DFT results

## InB3N4 (space group P-4m2, #115)
GGA-PBEsol results
formation energy: -0.58 eV per atom

## Al4CdSb4Se (space group R3m, #160)
SevenNet-l3i5 (machine-learned potential) results
formation energy: -0.28 eV per atom

## Sn7STe6 (space group R-3m, #166)
PET-OMAD-S (machine-learned potential) results
formation energy: -0.31 eV per atom

## ZnAl3Sr2 (space group R-3m, #166)
MACE-MPA-0 (machine-learned potential) results
formation energy: -0.24 eV per atom

## PtPN (space group P213)
GGA-PBEsol results
formation energy: -0.38 eV per atom

## Sn2Si2Ge (space group R3m, #160)
HSE results
formation energy: 0.13 eV per atom

## Ru5NiNb4Ti2 (space group I4/mmm, #139)
r²SCAN results
formation energy: -0.41 eV per atom

## AgV2Ga4 (space group I4/mmm)
r²SCAN results
formation energy: -0.08 eV per atom

## MnP-type IrSi
HSE results
remark: doubtful: it includes the strain energy of another functional's geometry
formation energy: -0.85 eV per atom
measured: formation enthalpy -129 kJ/mol, or -0.667 eV per atom

## La4Se3S (space group Pm-3m, #221)
PBEsol+SOC results
remark: doubtful: it includes the strain energy of another functional's geometry
formation energy: -2.05 eV per atom

## Ra2Fe4AsP3 (space group Amm2)
GGA-PBEsol results
formation energy: -0.76 eV per atom

## AuPdPtLa (space group Pmmm, #47)
vdW-DF3-opt1 results
formation energy: -0.76 eV per atom